Simulation summary

Hf2Ti3CN4 (#160), neutral interstitial N, calculated in a cell of 40 atoms
functional: DFT-PBEsol
density of states within about 0.4 eV of the Fermi energy: 0.334 states/eV per atom

gallium yttrium nitride (GaY2N3) (#156)
functional: DFT-PBEsol
unit-cell parameter a: 3.607 Å
cell length c: 16.67 Å

Si4C3Ge (#38), neutral Cu interstitial defect, calculated in a cell of 32 atoms
functional: DFT (r2SCAN)
density of states within about 0.4 eV of the Fermi energy: 0.132 states/eV per atom

hexagonal iron telluride, (11-20) surface plane, d_slab = 6.0 Å
functional: DFT-PBEsol
WF: 4.53 eV
measured: FeTe (P4/nmm): work function = 4.43 eV (film, 10 layers, (001) face, UPS)

CuGaSeTe (#9)
functional: PET-OMAD-S (machine-learned potential)
G_Hill: 24.50 GPa
VRH-averaged elastic modulus E: 64.55 GPa
Poisson's ratio (Hill): 0.318
longitudinal sound speed in the polycrystalline material: 3.954 km/s
speed of sound (shear waves, polycrystal): 2.044 km/s
θD^el: 236.0 K

cobalt platinum silicide (CoPt2Si6) (#71)
functional: WC
density of states within about 0.4 eV of the Fermi energy: 0.179 states/eV per atom

manganese bismuth telluride (MnBi2Te4) (#166)
functional: PBE+D3(BJ)
atomic volume: 30.5 Å³ per atom
measured: volume = 31.69 Å³/atom (diffraction)

hafnium titanium carbide (Hf2TiC3) (#139)
functional: SevenNet-0 (machine-learned potential)
atomic volume: 11.9 Å³ per atom

TaMoCN (P3m1), Sb substituting for Ta (site 3 of 3), 16.7% Sb
functional: DFT (r2SCAN)
remark: doubtful: the result may have an error that comes from the set-up or the analysis
⟨d⟩ from the doped site to its 6 NNs: 2.665 Å

Cd2ZnSeTe2 (#44)
functional: DFT-PBEsol
remark: doubtful: it includes the strain energy of another functional's geometry
formation energy per atom: -0.43 eV per atom

Pt3Pd2 (C2/m)
functional: DFT-PBE
remark: doubtful
density of states within about 0.4 eV of the Fermi energy: 1.496 states/eV per atom

In2AlP2Sb (#44)
functional: DFT-PBEsol
orientationally averaged effective hole mass (harmonic average): 0.102 m_0

tantalum niobium molybdenum carbide (Ta4NbMo3C6) (#6)
functional: DFT-PBEsol
formation energy per atom: -0.44 eV per atom

boron phosphide, (110) surface slab, ~8 Å thick
functional: HSE06@PBE
ionization potential: 6.08 eV

hexagonal Na3Sb (P63/mmc), (10-10) surface, 13.9 Å film
functional: PET-OMat-S (machine-learned potential)
surface energy γ: 0.59 J/m^2

cubic BaCl2 (Fm-3m), (111) surface, 8.4 Å film
functional: PET-MAD-S 1.6 (machine-learned potential)
surface energy γ: 0.23 J/m^2